MACE-MPA-0 (machine-learned potential) gives Ge3Si [P3m1] (+1.2% biaxial strain in the (0001) plane) (remark: without LO-TO splitting) a highest-frequency Γ mode without LO–TO splitting of 322 1/cm.
GGA-PBEsol gives cubic barium lead titanium oxide Ba$_2$PbTiO$_6$ [Fm$\bar{3}$m, #225] (remark: without LO-TO splitting) a highest-frequency Γ mode without LO–TO splitting of 722 1/cm.
PET-OMat-S (machine-learned potential) gives orthorhombic tungsten ruthenium iridium oxide W$_2$RuIrO$_8$ [Cmm2, #35] (remark: without LO-TO splitting) a highest-frequency Γ mode without LO–TO splitting of 806 1/cm.
MACE-MPA-0 (machine-learned potential) gives tetragonal strontium calcium zirconium oxide SrCaZr$_2$O$_6$ [P4/mmm, #123] (remark: without LO-TO splitting) a highest-frequency Γ mode without LO–TO splitting of 798 1/cm.
revPBE predicts that hexagonal gallium arsenide GaAs [P6$_3$mc, #186] (on the lattice of InAs) (remark: without LO-TO splitting) has a highest-frequency Γ mode without LO–TO splitting of 190 1/cm. Measurements on unstrained GaAs (F-43m) find a highest zone-centre phonon of 268.2 cm⁻¹ (far-infrared ellipsometry).
LDA predicts that a nanosheet of Cd$_2$AsI (on the lattice of Cd2AsBr) (remark: without LO-TO splitting) has a highest-frequency Γ mode without LO–TO splitting of 240 1/cm.
CHGNet 0.3.0 (machine-learned potential) predicts that L12 AuCu3 [Pm-3m] (+1% uniaxial strain along [001]) (remark: without LO-TO splitting) has a highest-frequency Γ mode without LO–TO splitting of 180 1/cm.
GGA-PBE predicts that O3-NaCoO2 [R-3m] (remark: without LO-TO splitting) has a highest-frequency Γ mode without LO–TO splitting of 557 1/cm. Experimentally, it has a highest zone-centre phonon of 586 cm⁻¹ (powder, Raman scattering).
revPBE predicts that rocksalt LuS (remark: without LO-TO splitting) has a highest-frequency Γ mode without LO–TO splitting of 265 1/cm.
SevenNet-0 (machine-learned potential) predicts that monoclinic Y$_2$GeSiO$_7$ [Cm, #8] (remark: without LO-TO splitting) has a highest-frequency Γ mode without LO–TO splitting of 984 1/cm.
SevenNet-l3i5 (machine-learned potential) predicts that a nanosheet of molybdenum sulfide MoS$_2$ (+0.5% uniaxial strain in its plane, at right angles to a shortest lattice vector) (remark: without LO-TO splitting) has a highest-frequency Γ mode without LO–TO splitting of 467 1/cm.
PET-MAD-S 1.6 (machine-learned potential) predicts that tetragonal InSi$_2$NbO$_8$ [I$\bar{4}$m2, #119] (remark: without LO-TO splitting) has a highest-frequency Γ mode without LO–TO splitting of 1026 1/cm.
GGA-PBE predicts that orthorhombic B$_3$N$_2$P [Imm2, #44] (+1.5% shear strain between [001] and [100]) (remark: without LO-TO splitting) has a highest-frequency Γ mode without LO–TO splitting of 985 1/cm.
PET-OMat-S (machine-learned potential) predicts that HfTiMo2Si4 [Pm] (remark: without LO-TO splitting) has a highest-frequency Γ mode without LO–TO splitting of 432 1/cm.
PET-MAD-S 1.6+D3(BJ) (machine-learned potential) predicts that trigonal indium gallium telluride InGa$_3$Te$_4$ [P3m1, #156] (remark: without LO-TO splitting) has a highest-frequency Γ mode without LO–TO splitting of 291 1/cm.
GGA-PBEsol gives InGa4AlP6 [R3] (-2% biaxial strain in the (0001) plane) (remark: without LO-TO splitting) a highest-frequency Γ mode without LO–TO splitting of 457 1/cm.
LDA predicts that trigonal lanthanum yttrium oxide LaYO$_3$ [P3m1, #156] (remark: without LO-TO splitting) has a highest-frequency Γ mode without LO–TO splitting of 504 1/cm.
GGA-PBE gives rhombohedral TeO$_3$ [R$\bar{3}$c, #167] (at 5 GPa) (remark: without LO-TO splitting) a highest-frequency Γ mode without LO–TO splitting of 789 1/cm.
LDA predicts that cubic Cd$_3$In intermetallic [Pm$\bar{3}$m, #221] (remark: without LO-TO splitting) has a highest-frequency Γ mode without LO–TO splitting of 143 1/cm.
SevenNet-0 (machine-learned potential) gives Pb2TaSnO6 [P4/mmm] (remark: without LO-TO splitting) a highest-frequency Γ mode without LO–TO splitting of 617 1/cm.
rigid-ion Morse (force field) predicts that a nanosheet of SnGeO$_4$ (-0.8% uniaxial strain along a shortest lattice vector) (remark: without LO-TO splitting) has a highest-frequency Γ mode without LO–TO splitting of 797 1/cm.
SevenNet-0 (machine-learned potential) predicts that monoclinic MgSiO$_3$ [C2/m, #12] (+0.75% uniaxial strain along [010]) (remark: without LO-TO splitting) has a highest-frequency Γ mode without LO–TO splitting of 1005 1/cm. When unstrained MgSiO3 (R-3) is measured, the highest zone-centre phonon is 802 cm⁻¹ (powder, 293 K, Raman spectroscopy).
CHGNet 0.3.0 (machine-learned potential) predicts that tetragonal lanthanum iron titanium oxide La$_2$FeTiO$_6$ [P4/mmm, #123] (remark: without LO-TO splitting) has a highest-frequency Γ mode without LO–TO splitting of 618 1/cm.
GGA-PBEsol gives tetragonal lithium tantalum oxide LiTaO$_3$ [P4/mbm, #127] (remark: without LO-TO splitting) a highest-frequency Γ mode without LO–TO splitting of 898 1/cm.